At the vdW-DF-C09 level, CsRbLi$_{2}$Br$_{4}$ (space group Imm2, orthorhombic) (+3.6% shear strain between [100] and [010]) shows a mean electron effective mass of 0.37 m_e. At the DFT (r2SCAN) level, In$_{3}$GaAs$_{2}$Sb$_{2}$ (space group Amm2, orthorhombic) (-1% biaxial strain in the (010) plane) shows an energy relative to the unstrained cell of 2.010 meV/atom and a mean in-plane stress, positive in tension of -1.048 GPa. According to rev-vdW-DF2, TaSn$_{2}$S$_{2}$Se$_{4}$ (space group C2/m, monoclinic) (+2.25% shear strain between [010] and [100]) has a density of states within about 0.2 eV of the Fermi level of 0.244 states/eV per atom, an energy relative to the unstrained cell of 0.780 meV/atom and a shear stress of 0.457 GPa. At the WC level, MnRhNiGa (space group Pmmm) shows a net magnetic moment of 1.10 μB/atom. According to DFT-PBEsol, CaScSn$_{6}$ (space group P4/mmm, tetragonal) has a density of states within about 0.2 eV of the Fermi level of 0.432 states/eV per atom. According to DD-PBE0, AgH$_{2}$OCl (space group Pmma, orthorhombic) has a theoretical band gap of 3.93 eV. At the hybrid DFT (HSE06) level, Ge$_{3}$Si$_{3}$C$_{4}$ (space group Imm2, orthorhombic) shows a theoretical band gap of 0.00 eV. At the DFT (r2SCAN) level, Ca2Cr2O5 (space group P4/mmm) (on the lattice of Ca2Ti2O5) shows a net magnetic moment of 0.67 μB/atom. At the DFT-PBEsol level, Ta$_{4}$Nb$_{3}$W (space group P4/mmm, tetragonal) (+1.6% uniaxial strain along [100]) shows a density of states within about 0.2 eV of the Fermi level of 1.228 states/eV per atom, an energy relative to the unstrained cell of 2.627 meV/atom and a uniaxial stress, positive in tension of 2.974 GPa. According to r²SCAN+D3(BJ), Ce$_{2}$GeCl$_{2}$ (space group P-3m1, trigonal) (at 6 GPa) has a density of states within about 0.2 eV of the Fermi level of 3.434 states/eV per atom, a spin polarisation near the Fermi level of 92.90 % and a largest spin moment on one atom of 0.749 μB. According to HSE06+D3, IAtCl$_{2}$ (space group P-1, triclinic) (at 1.5 GPa) has a volume of 32.9 Å³/atom. At the DD-r²SCANH level, Rb$_{2}$FeF$_{5}$ (space group P4/mmm, tetragonal) (+3% uniaxial strain along [001]) shows a net magnetic moment of 0.00 μB/atom. According to MS-B86bl, NbZn$_{2}$Ge (space group P4/mmm, tetragonal) has a volume of 15.2 Å³/atom. At the DFT-PBEsol level, Cu$_{2}$ZnSnS$_{3}$Se (space group Cc, monoclinic) (+3% biaxial strain in the (001) plane, other dimensions held) shows a density of states within about 0.4 eV of the Fermi level of 0.343 states/eV per atom, an energy relative to the unstrained cell of 16.39 meV/atom and a mean in-plane stress, positive in tension of 4.157 GPa. At the PET-OMat-S (machine-learned potential) level, TiAg$_{4}$Cu$_{5}$ (space group P3m1, trigonal) shows a volume of 14.9 Å³/atom. At the PET-OMat-S (machine-learned potential) level, Ir$_{3}$Au (space group R-3m, rhombohedral) shows a bulk modulus of 257 GPa. At the PBEsol+SOC level, MgTaPt$_{6}$ (space group P4/mmm, tetragonal) shows a density of states within about 0.2 eV of the Fermi level of 0.514 states/eV per atom. At the hybrid DFT (HSE06) level, BaGe$_{7}$P$_{12}$ (space group R-3, rhombohedral) shows a theoretical band gap of 1.65 eV. In the lab, it shows a band gap of 1.6 eV (powder, diffuse reflectance). According to SevenNet-l3i5 (machine-learned potential), MnCoNi$_{6}$ (space group Pmm2, orthorhombic) (+1.5% uniaxial strain along [001]) has a volume of 11.0 Å³/atom. At the DFT-PBEsol level, MgCuAlTe$_{3}$ (space group Cm, monoclinic) shows a bulk modulus of 49 GPa. At the DFT (r2SCAN) level, Fr$_{9}$SbAs$_{2}$ (space group Immm, orthorhombic) (remark: doubtful) shows a hole mass (harmonic mean over directions) of 0.840 m_e. At the r²SCAN+rVV10 level, a 2D sheet of HfSn$_{2}$Te$_{6}$ shows a theoretical band gap of 0.00 eV. At the DFT (r2SCAN) level, TiSi$_{3}$O$_{8}$ (space group P2/m, monoclinic) shows a density of 4.265 g/cm³, a mean distance to the nearest neighbour of 1.796 Å, a lattice constant a of 4.285 Å, a lattice constant b of 2.732 Å, a lattice constant c of 8.651 Å and a β of the conventional cell of 90.11 °. At the DFT-PBEsol level, half-Heusler YNiBi (space group F-43m, cubic) (-2% biaxial strain in the (001) plane) shows an energy relative to the unstrained cell of 12.19 meV/atom and a mean in-plane stress, positive in tension of -4.572 GPa. At the DFT (r2SCAN) level, Ti$_{4}$TaC$_{5}$ (space group I4/m, tetragonal) (at 5 GPa) shows a theoretical band gap of 0.00 eV. At the DFT-PBEsol level, Mn$_{7}$NiN$_{2}$ (space group P4/mmm, tetragonal) (remark: doubtful) shows a density of states within about 0.2 eV of the Fermi level of 0.952 states/eV per atom, a spin polarisation near the Fermi level of -31.62 % and a largest spin moment on one atom of 2.776 μB. At the DFT (r2SCAN) level, RuAl2 (space group I4/mmm) (-2% uniaxial strain along [110]) shows a lattice constant a of 3.093 Å, a lattice constant c of 8.505 Å, a density of 6.329 g/cm³, a mean distance to the nearest neighbour of 2.549 Å, a shortest distance from Ru to its first shell of neighbours of 2.549 Å and a longest distance from Ru to its first shell of neighbours of 3.093 Å. Experimentally, unstrained RuAl2 (Fddd) has a density of 6.206 g/cm³ (X-ray). At the PET-OMat-S (machine-learned potential) level, In2Al3P5 (space group R3m) shows a formation energy of -0.44 eV/atom. According to DFT (r2SCAN), Sr4PdAu3 (space group Pmm2) has a density of states within about 0.2 eV of the Fermi level of 0.468 states/eV per atom. At the DFT (LDA) level, YPd$_{2}$Bi (space group P4/mmm, tetragonal) (P4/mmm order with 33% unlike pairs) (remark: doubtful) shows a density of states within about 0.4 eV of the Fermi level of 0.534 states/eV per atom. At the hybrid DFT (HSE06) level, RbTlAg$_{2}$Te$_{2}$ (space group P-3m1, trigonal) shows a formation energy of -0.54 eV/atom. According to hybrid DFT (HSE06), CuMnO$_{2}$ (space group P-1, triclinic) has a lattice constant a of 2.879 Å, a lattice constant b of 3.176 Å, a lattice constant c of 5.892 Å, a density of 5.357 g/cm³, a mean distance to the nearest neighbour of 1.861 Å and a shortest distance from Mn to its first shell of neighbours of 1.917 Å. As measured, it has a = 2.88 Å (2 K, neutron powder diffraction, on the paper's own axes). As measured, CuMnO2 (crednerite, C2/m) has a density of 5380 kg/m³.